First-principles data

We ran DFT (r2SCAN) on TiTa4 (space group R-3m) (-2.4% biaxial strain parallel to (0001)) and found that its a-axis length is 4.549 Å, its unit-cell parameter c is 14.56 Å, its crystal density is 14.73 g/cm³, its mean nearest-neighbour distance is 2.796 Å, its distance from tantalum to the closest atom in its first coordination shell is 2.793 Å and its maximum first-shell Ta–neighbour separation r_max is 2.956 Å.
We ran DFT (r2SCAN) on Mg3Y6Cu2Ni (space group Cmmm) (+1% biaxial strain parallel to (010)) and found that its a-axis length is 4.969 Å, its b is 14.62 Å, its unit-cell parameter c is 8.059 Å, its crystal density is 4.493 g/cm³, its mean nearest-neighbour distance is 3.046 Å and its distance from nickel to the closest atom in its first coordination shell is 2.910 Å.
We ran DFT (r2SCAN) on ZrV5 (space group P2/m) and found that its a-axis length is 4.457 Å, its b is 3.077 Å, its unit-cell parameter c is 6.865 Å, its crystal density is 6.451 g/cm³, its mean nearest-neighbour distance is 2.529 Å and its average distance between Zr and its 14 nearest neighbours is 2.921 Å.
We ran DFT (r2SCAN) on Au2InBi2Sb (space group P-4m2) and found that its a-axis length is 4.864 Å, its unit-cell parameter c is 6.880 Å, its crystal density is 10.70 g/cm³, its mean nearest-neighbour distance is 2.970 Å and its average distance between Bi and its 4 nearest neighbours is 2.979 Å.
When In3SbS3 (space group Cm) is calculated with DFT (r2SCAN), the a-axis length is 14.42 Å, the b is 4.197 Å, the unit-cell parameter c is 7.354 Å, the crystal density is 4.284 g/cm³, the mean nearest-neighbour distance is 2.505 Å and the interaxial angle β in the conventional cell is 101.5 degrees.
We ran DFT (r2SCAN) on Cd3HgSe2STe (space group Cm) (remark: doubtful: a label or description may not fit the structure that was computed) and found that its a-axis length is 16.16 Å.
We ran DFT (r2SCAN) on Ba2Zn2GePb (space group Amm2) (remark: doubtful: the k-mesh, or the interpolation on it, may be too coarse) and found that its a-axis length is 9.903 Å.
When Hg3ZnS4 (space group Amm2) (under 2 GPa pressure) is calculated with DFT (r2SCAN), the a-axis length is 4.028 Å, the b is 8.126 Å, the unit-cell parameter c is 11.51 Å, the crystal density is 7.011 g/cm³, the mean nearest-neighbour distance is 2.429 Å and the average S-site bond length (4 nearest neighbors) is 2.486 Å.
We ran DFT (PBEsol) on Pb7Sn3 (space group C2/m) and found that its a-axis length is 17.41 Å, its b is 4.945 Å, its unit-cell parameter c is 6.892 Å, its crystal density is 10.34 g/cm³, its mean nearest-neighbour distance is 3.385 Å and its interaxial angle β in the conventional cell is 102.0 degrees.
When CsRbTl2Hg2S4 (space group P2) (+0.5% biaxial strain parallel to (001)) is calculated with DFT (r2SCAN), the a-axis length is 7.463 Å, the b is 5.809 Å, the unit-cell parameter c is 8.137 Å, the crystal density is 5.446 g/cm³, the mean nearest-neighbour distance is 2.672 Å and the distance from mercury to the closest atom in its first coordination shell is 2.341 Å.
We ran DFT (r2SCAN) on GeSn4C (space group Cm) (under 4.5 GPa pressure) and found that its a-axis length is 13.51 Å, its b is 4.037 Å, its unit-cell parameter c is 5.863 Å, its crystal density is 6.407 g/cm³, its mean nearest-neighbour distance is 2.263 Å and its distance from germanium to the closest atom in its first coordination shell is 1.959 Å.
We ran DFT (r2SCAN) on Zr4TiZn (space group P4/mmm) and found that its a-axis length is 3.136 Å, its unit-cell parameter c is 12.64 Å, its crystal density is 6.386 g/cm³ and its mean nearest-neighbour distance is 2.983 Å.
When Ga2AlP2Sb (space group I-4m2) (under 3 GPa pressure) is calculated with DFT (r2SCAN), the a-axis length is 3.977 Å, the unit-cell parameter c is 16.76 Å, the crystal density is 4.385 g/cm³, the mean nearest-neighbour distance is 2.402 Å, the distance from antimony to the closest atom in its first coordination shell is 2.557 Å and the maximum first-shell Sb–neighbour separation r_max is 2.557 Å.
When La2InSbTe6 (space group Cm) is calculated with r²SCAN+D3(BJ), the a-axis length is 21.47 Å, the b is 4.412 Å, the unit-cell parameter c is 7.863 Å, the crystal density is 5.757 g/cm³, the mean nearest-neighbour distance is 2.990 Å and the interaxial angle β in the conventional cell is 97.55 degrees.
When Y3RhZn2 (space group P4/mmm) is calculated with DFT (PBEsol), the a-axis length is 3.481 Å, the unit-cell parameter c is 10.40 Å, the crystal density is 6.592 g/cm³ and the mean nearest-neighbour distance is 2.983 Å.
When MoTlOCl4 (space group C2) (-0.75% biaxial strain parallel to (100)) is calculated with r²SCAN+rVV10, the a-axis length is 11.87 Å, the b is 4.012 Å, the unit-cell parameter c is 7.278 Å, the crystal density is 4.649 g/cm³, the mean nearest-neighbour distance is 2.286 Å and the distance from oxygen to the closest atom in its first coordination shell is 1.691 Å.
When Pb2STe (space group R-3m) (at 2 GPa) is calculated with r²SCAN+rVV10, the a-axis length is 4.346 Å, the unit-cell parameter c is 21.19 Å, the crystal density is 8.249 g/cm³ and the mean nearest-neighbour distance is 3.019 Å.
We ran DFT (r2SCAN) on Y4AsP2Se (space group P2/m) (-1.5% biaxial strain parallel to (001)) and found that its a-axis length is 6.908 Å, its b is 3.988 Å, its unit-cell parameter c is 7.095 Å, its crystal density is 5.131 g/cm³, its mean nearest-neighbour distance is 2.816 Å and its distance from selenium to the closest atom in its first coordination shell is 2.907 Å.
When zircon-type ScVO4 (space group I41/amd) (at 4 GPa) is calculated with hybrid DFT (HSE06), the a-axis length is 6.717 Å, the unit-cell parameter c is 6.062 Å, the crystal density is 3.883 g/cm³, the mean nearest-neighbour distance is 1.755 Å, the distance from scandium to the closest atom in its first coordination shell is 2.109 Å and the maximum first-shell Sc–neighbour separation r_max is 2.344 Å. As measured, ScVO4 (I41/amd) at ambient pressure has a = 6.78, c = 6.135 Å (powder) and a density of 3600 kg/m³.
We ran DFT (PBEsol) on CsBrCl (space group C2/m) and found that its a-axis length is 21.85 Å, its b is 4.741 Å, its unit-cell parameter c is 4.741 Å, its crystal density is 3.437 g/cm³, its mean nearest-neighbour distance is 2.876 Å and its average distance between Cs and its 5 nearest neighbours is 3.427 Å.
When LaCu2Zn2 (space group I4/mmm) (+1% biaxial strain parallel to (110)) is calculated with DFT (r2SCAN), the a-axis length is 4.104 Å, the unit-cell parameter c is 10.78 Å, the crystal density is 7.260 g/cm³, the mean nearest-neighbour distance is 2.626 Å, the distance from zinc to the closest atom in its first coordination shell is 2.512 Å and the maximum first-shell Zn–neighbour separation r_max is 2.512 Å.
We ran DFT (r2SCAN) on PtZn3 (space group P4/mmm) and found that its a-axis length is 2.893 Å, its unit-cell parameter c is 6.834 Å, its crystal density is 11.36 g/cm³, its mean nearest-neighbour distance is 2.655 Å and its average distance between Zn and its 12 nearest neighbours is 2.746 Å.
When AgAuSn (space group F-43m) is calculated with DFT (r2SCAN), the a-axis length is 6.448 Å, the crystal density is 10.49 g/cm³, the mean nearest-neighbour distance is 2.792 Å and the shortest distance between gold and a neighbouring atom is 2.792 Å.
We ran DFT (r2SCAN) on VTa2NbC4 (space group Cmmm) and found that its a-axis length is 6.212 Å, its b is 8.805 Å, its unit-cell parameter c is 3.119 Å, its crystal density is 10.78 g/cm³ and its mean nearest-neighbour distance is 2.182 Å.
When TiNbGaAl (space group Pmmm) (-1% biaxial strain in the (100) plane) is calculated with DFT (r2SCAN), the a-axis length is 3.964 Å, the b is 3.964 Å, the unit-cell parameter c is 4.047 Å, the crystal density is 6.201 g/cm³, the mean nearest-neighbour distance is 2.803 Å and the distance from aluminum to the closest atom in its first coordination shell is 2.803 Å.
We ran DFT (r2SCAN) on Y2CuZnAs2O2 (space group P-4m2) (+0.8% biaxial strain parallel to (110)) and found that its a-axis length is 3.869 Å, its unit-cell parameter c is 9.074 Å, its crystal density is 5.973 g/cm³, its mean nearest-neighbour distance is 2.369 Å, its distance from arsenic to the closest atom in its first coordination shell is 2.505 Å and its maximum first-shell As–neighbour separation r_max is 2.505 Å.
When WRuIrCo (space group Pmmm) is calculated with DFT (r2SCAN), the a-axis length is 3.710 Å, the b is 3.755 Å, the unit-cell parameter c is 3.834 Å, the crystal density is 16.67 g/cm³ and the mean nearest-neighbour distance is 2.639 Å.
We ran DFT (r2SCAN) on Zn2PN3 (space group Cmc2_1) (+2% biaxial strain parallel to (010)) and found that its a-axis length is 9.516 Å, its b is 5.371 Å, its unit-cell parameter c is 5.030 Å, its crystal density is 5.265 g/cm³, its mean nearest-neighbour distance is 1.763 Å and its distance from nitrogen to the closest atom in its first coordination shell is 1.621 Å. When Zn2PN3 (Cmc21) is measured, a = 9.378, b = 5.477, c = 4.924 Å (powder X-ray diffraction, on the paper's own axes).
We ran hybrid DFT (HSE06) on TiMnRhGe (space group F-43m) and found that its a-axis length is 5.928 Å, its crystal density is 8.874 g/cm³, its mean nearest-neighbour distance is 2.567 Å, its distance from germanium to the closest atom in its first coordination shell is 2.567 Å and its maximum first-shell Ge–neighbour separation r_max is 2.567 Å.
When InBiS2 (space group C2/m) (under 2 GPa pressure) is calculated with DFT (PBEsol), the a-axis length is 16.85 Å, the b is 3.698 Å, the unit-cell parameter c is 6.346 Å, the crystal density is 6.565 g/cm³, the mean nearest-neighbour distance is 2.606 Å and the distance from sulfur to the closest atom in its first coordination shell is 2.563 Å.
We ran DFT (r2SCAN) on TlMgCuS2 (space group P2/c) (under 1.5 GPa pressure) (remark: doubtful: two programs disagree under PBEsol) and found that its a-axis length is 7.207 Å.
We ran DFT (r2SCAN) on RuO2 (space group P42/mnm) (+1% biaxial strain in the (110) plane) and found that its a-axis length is 4.491 Å, its unit-cell parameter c is 3.139 Å, its crystal density is 6.982 g/cm³, its mean nearest-neighbour distance is 1.942 Å, its distance from oxygen to the closest atom in its first coordination shell is 1.930 Å and its maximum first-shell O–neighbour separation r_max is 2.003 Å. As measured, unstrained RuO2 (rutile, P42/mnm) has a = 4.492, c = 3.107 Å (Guinier X-ray diffraction). As measured, unstrained RuO2 (tetragonal, P42/mnm) has a density of 6.97 g/cm³ (relative density).